formula  symmetry  case  measured  method  remark  result
C₈H₁₀INO  P1̄  -  -  DFT-LDA  doubtful  direction-averaged hole mass mh (harmonic mean) 4.230 m0
B4 Bi1 P1 Sb2  Pmm2  -  -  DFT (PBEsol)  -  average DOS within approximately ±0.2 eV of the Fermi level 0.024 states/eV per atom
C1 K1 N1 Te1  Pbcm  -  -  DFT (PBEsol)  -  formation enthalpy -0.1 eV atom⁻¹
Co1 Ni4  I4/m  +1.5% shear, axes [110] and [001]  -  PBEsol+DMFT  -  largest long-lived d-shell local moment in the paramagnetic state 1.263 Bohr magnetons; maximum equal-time d-shell moment 1.746 Bohr magnetons; m*/m_band 2.584
Au2 Ge1 Mg1 S4  Pmn2₁  -  -  DFT (PBEsol)  -  atomic volume 21 A^3/atom
O4 W1 Zn1  P1  -  O4 W1 Zn1 (P2/c): formation enthalpy -1231 kJ/mol (298 K, Kubaschewski's thermochemical tables)  r2SCAN meta-GGA  -  formation enthalpy -2.0 eV atom⁻¹
Cr1 Mo2 N1 Pt1  P4/mmm  -  -  DFT (PBEsol)  -  average DOS within approximately ±0.2 eV of the Fermi level 0.957 states/eV per atom; spin polarization P close to the Fermi level -2.54 %; largest on-site spin moment 0.723 Bohr magnetons; magneto-crystalline anisotropy energy per atom (positive values indicate an easy axis) -0.042 meV/atom; MCA energy density (+ easy axis, − easy plane) -0.535 MJ/m³; local orbital moment on the most magnetic species 0.012 Bohr magnetons
kawazulite (Bi₂Te₂Se)  -  +1.5% axial strain in the [11̄00] direction  unstrained Bi2Te2Se (kawazulite, R-3m): density 7.5 g/cm³; unstrained Bi2Te2Se (tetradymite type, R-3m): a = 4.28, c = 29.86 Å (hexagonal axes)  HSE06+D3  -  unit-cell edge length a 4.335 Å; lattice parameter c 30.43 Å; D_calc 7.636 g/cc; ⟨dNN⟩ 3.042 Å; shortest center-to-vertex distance in the Se coordination polyhedron 3.090 Å; largest Se–ligand distance in the first coordination shell 3.100 Å
Hf1 Mg3 Zr2  I4/mmm  -3% biaxial strain in (110), no Poisson relaxation  -  r2SCAN meta-GGA  -  ⟨dNN⟩ 2.963 Å; shortest center-to-vertex distance in the Mg coordination polyhedron 2.959 Å; largest Mg–ligand distance in the first coordination shell 2.980 Å
Ga1 N4 Sb3  P3m1  -  -  r2SCAN meta-GGA  without LO-TO splitting  highest optical phonon frequency at Γ 674 cm-1
Fe1 Rh1 Zr2  Cmmm  -  -  DFT (PBEsol)  -  formation enthalpy -0.5 eV atom⁻¹
Co1 Fe6 Si7  P4/mmm  -  -  PET-OMat-S (machine-learned potential)  -  bulk modulus 230 GPa
Nb3Si2  P4/mbm  -  -  PBEsol+SOC  -  average DOS within approximately ±0.2 eV of the Fermi level 0.697 states/eV per atom
Cu1 O6 Pb2 W1  Fm3̄m  cell parameters taken from Pb₂MnWO₆  -  r2SCAN meta-GGA  -  ⟨dNN⟩ 2.140 Å; average Cu-site bond length (6 nearest neighbors) 2.109 Å
Si1 Zr2  P6₃/mmc  -  -  HSE06 hybrid DFT  doubtful: it includes the strain energy of another functional's geometry  ΔE relative to I4/mcm 214.1 meV/atom
Al3 In1 N3 Sb1  P3m1  -  -  SCAN  -  average DOS within approximately ±0.2 eV of the Fermi level 0.126 states/eV per atom